{"compound": "UCuSn", "space_group": "#194", "method": "HSE06", "remark": "doubtful: it includes the strain energy of another functional's geometry", "formation energy from the elements [eV/atom]": -0.3}
{"compound": "OsRuN4", "space_group": "#31", "system": "m/n superlattice, m = 2, n = 2", "method": "LAK", "remark": "doubtful: it includes the strain energy of another functional's geometry", "formation energy from the elements [eV/atom]": 0.4}
{"compound": "RbAlP", "space_group": "#12", "method": "LDA", "remark": "doubtful: it includes the strain energy of another functional's geometry", "formation energy from the elements [eV/atom]": -0.5}
{"compound": "ZrTiTaVN2", "space_group": "#28", "system": "m/n superlattice, m = 2, n = 2", "method": "LDA", "remark": "doubtful: it includes the strain energy of another functional's geometry", "formation energy from the elements [eV/atom]": -1.6}
{"compound": "TaNbSe2S2", "space_group": "#6", "system": "m/n superlattice, m = 2, n = 2", "method": "r²SCAN+D3(BJ)", "formation energy from the elements [eV/atom]": -1.1}
{"compound": "YLu", "space_group": "#164", "system": "m/n superlattice, m = 2, n = 2", "method": "MACE-MPA-0 (machine-learned potential)", "formation energy from the elements [eV/atom]": 0.0}
{"compound": "MgMnMo2O8", "space_group": "P-1", "system": "2 + 2 superlattice", "method": "PBEsol", "remark": "not the ground state", "formation energy from the elements [eV/atom]": -2.2}
{"compound": "AgCuAuI4", "space_group": "#82", "method": "r²SCAN", "formation energy from the elements [eV/atom]": -0.3}
{"compound": "ThSnS3", "space_group": "#11", "method": "TPSS", "remark": "doubtful: it includes the strain energy of another functional's geometry", "formation energy from the elements [eV/atom]": -1.4}
{"compound": "TaMoC2", "space_group": "#187", "system": "m/n superlattice, m = 4, n = 4", "method": "MS-PBEl", "remark": "doubtful: it includes the strain energy of another functional's geometry", "formation energy from the elements [eV/atom]": -0.1}
{"compound": "SrInSnH", "space_group": "#156", "method": "PBEsol", "formation energy from the elements [eV/atom]": -0.4}
{"compound": "Co2FeGa", "space_group": "#225", "method": "HSE06", "remark": "doubtful: it includes the strain energy of another functional's geometry", "formation energy from the elements [eV/atom]": -0.3, "observed": "formation enthalpy = -103.2 kJ/mol (powder, 298 K, high-temperature direct synthesis calorimetry)"}
{"compound": "MoCr5AlGa", "space_group": "Pmm2", "system": "1 + 1 superlattice", "method": "TM", "remark": "doubtful: the cell isn't fully relaxed", "formation energy from the elements [eV/atom]": 0.0}
{"compound": "KAgBr2", "space_group": "#47", "system": "m/n superlattice, m = 3, n = 3", "method": "PET-OMat-S+D3(BJ) (machine-learned potential)", "formation energy from the elements [eV/atom]": -1.2}
{"compound": "V2RuPt", "space_group": "#47", "system": "m/n superlattice, m = 1, n = 1", "method": "LAK", "formation energy from the elements [eV/atom]": -0.4}
{"compound": "Pt2Pd2SiGe", "space_group": "#99", "system": "m/n superlattice, m = 1, n = 1", "method": "PET-OMat-S (machine-learned potential)", "formation energy from the elements [eV/atom]": -0.5}